First-principles data

- Cd₂ZnTe₃ (P3m1, no. 156): DFT (r2SCAN) volume 33 Å³ per atom
- Na₂Li₂SnO₄ (C2/m, no. 12), uniaxially strained by +3% along [100], zero transverse strain: DFT (r2SCAN) energy relative to the unstrained cell 4.185 meV/atom, uniaxial stress, positive in tension 3.709 GPa
- PdPtAs₄ (P2₁/c, no. 14): PET-OMAD-S (machine-learned potential) bulk modulus 130 GPa
- TiCu₄ (I4/m, no. 87): DFT-PBEsol density of states within about 0.2 eV of the Fermi level 0.511 states/eV per atom, shear modulus (Hill average) 57.49 GPa, Young's modulus (Hill average) 154.4 GPa, elastic constant C11 215.5 GPa, elastic constant C12 120.5 GPa, elastic constant C13 151.6 GPa
- ordered PbZr₀.₅Ti₀.₅O₃ (Cm, no. 8), under biaxial strain of -4.5% in the (010) plane: DFT (r2SCAN) lowest optical phonon at the zone centre (negative if imaginary) 19.47 cm⁻¹
- rhombohedral LaGaO₃, -1% uniaxial deformation along [0001]: DFT-PBEsol energy relative to the unstrained cell 1.047 meV/atom, uniaxial stress, positive in tension -2.646 GPa
- Nb2GaP (R-3m): DFT (r2SCAN) calculated band gap 0.0 eV
- W2RuN (P-6m2): PET-OMat-S (machine-learned potential) volume 13 Å³ per atom
- Sr₂Hf₃O₈ (C2/m, no. 12): DFT (r2SCAN) static permittivity 14
- Ti₂AlN (P6₃/mmc, no. 194), shear strain of +1.12% between the [0001] and [112̄0] directions: hybrid DFT (HSE06) density of states within about 0.2 eV of the Fermi level 0.359 states/eV per atom, energy relative to the unstrained cell 0.698 meV/atom, shear stress 1.560 GPa
- NiCu₃Al₄ (P4/mmm, no. 123): optB86b-vdW energy of formation -0.3 eV per atom
- KHBr₂ (P6₃/mmc, no. 194): r²SCAN+D3(BJ) hole mass (harmonic mean over directions) 1.441 m_e
- Hf₄C₂SbTe (P6̄m2, no. 187): DFT-PBEsol lowest optical phonon at the zone centre (negative if imaginary) 64.54 cm⁻¹, resistivity from phonons at 300 K (in the basal plane) 21.38 μΩ cm, resistivity from phonons at 300 K (along c) 39.09 μΩ cm, electron-phonon coupling constant λ 0.458, electrons' mean free path at 300 K 8.300 nm
- ordered Mg₀.₂Zn₀.₈Se₀.₆Te₀.₄ (Cm, no. 8): hybrid DFT (HSE06) calculated smallest direct gap 2.211 eV
- MoSbF₆ (R3̄, no. 148): TM energy of formation -2.3 eV per atom
- SrNi3ZnAl (P2/m): MACE-MPA-0 (machine-learned potential) lowest optical phonon at the zone centre (negative if imaginary) 99.72 cm⁻¹
- LaLuZrGa2 (I-4m2): PET-OMat-S (machine-learned potential) energy of formation -0.4 eV per atom
- chalcopyrite ZnGeP₂ (I4̄2d, no. 122), under biaxial strain of +1% in the (110) plane: SevenNet-0 (machine-learned potential) (remark: without LO-TO splitting) top optical phonon 305 cm⁻¹ [experimental value: unstrained ZnGeP2 (I-42d): highest zone-centre phonon 399 cm⁻¹ (optical phonon spectroscopy)]
- NaCl-type CsBr: PET-OMAD-S (machine-learned potential) Poisson's ratio (Hill average) 0.302, longitudinal speed of sound in a polycrystal 2.259 km/s, transverse speed of sound in a polycrystal 1.204 km/s, elastic Debye temperature 111.4 K [experimental value: CsBr (CsCl type, Pm-3m): longitudinal speed of sound 2.478 km/s (single crystal, 298 K, Hill average of single-crystal constants, ultrasonic pulse), transverse speed of sound 1.413 km/s (single crystal, 286 K, Hill average of single-crystal constants, ultrasonic pulse); CsBr (Pm-3m): Debye temperature 145 K (single crystal); CsBr (phase not stated): Poisson's ratio 0.256 (polycrystal, 80 K, Hill average computed from single-crystal elastic constants)]
- Zn₂AlBiO₆ (R3, no. 146): DFT (LDA) calculated band gap 0.9 eV
- wurtzite InP: GFN1-xTB (tight binding) (remark: without LO-TO splitting) top optical phonon 336 cm⁻¹ [experimental value: InP (F-43m): highest zone-centre phonon 304 cm⁻¹ (at room temperature, by Raman scattering, on a single crystal)]
- V6ZnSb (Pm-3): r²SCAN+SOC volume 14 Å³ per atom
- Ti₄Co₃Cu (Pmmm, no. 47), shear strain of +3% between the [100] and [010] directions: PET-OMat-S (machine-learned potential) energy relative to the unstrained cell 2.347 meV/atom, shear stress 1.857 GPa
- ordered RbSbS₀.₅TeSe₀.₅ (P1, no. 1): DD-RSH-CAM calculated band gap 2.2 eV
- Y₂BiO₂ (I4/mmm, no. 139): DFT (r2SCAN) volume 20 Å³ per atom
- Nb₂VAu₂ (I4/mmm, no. 139): hybrid DFT (HSE06) calculated band gap 0.0 eV
- Mo2WRu3Ni6 (C2/m): BLYP density of states within about 0.4 eV of the Fermi level 0.905 states/eV per atom
- ordered In₀.₂Ga₀.₈As (I4̄m2, no. 119): DFT-PBEsol shear modulus (Hill average) 38.48 GPa, Young's modulus (Hill average) 96.62 GPa, elastic constant C11 124.1 GPa, elastic constant C12 24.52 GPa, elastic constant C13 48.24 GPa, elastic constant C33 102.6 GPa
- MgPt₂In (P4/mmm, no. 123): DFT (r2SCAN) (remark: doubtful) mean Fermi velocity 10.13 10⁵ m/s
- Tl₃H₂F (I4/mmm, no. 139): DFT-PBEsol volume 21 Å³ per atom
- ordered ZnSiP₀.₅As₁.₅ (C2, no. 5), under biaxial strain of +2% in the (001) plane: DFT (r2SCAN) (remark: without LO-TO splitting) top optical phonon 432 cm⁻¹
- HfV₂Rh₉ (P3̄m1, no. 164), under biaxial strain of +0.8% in the (0001) plane: DFT (r2SCAN) volume 14 Å³ per atom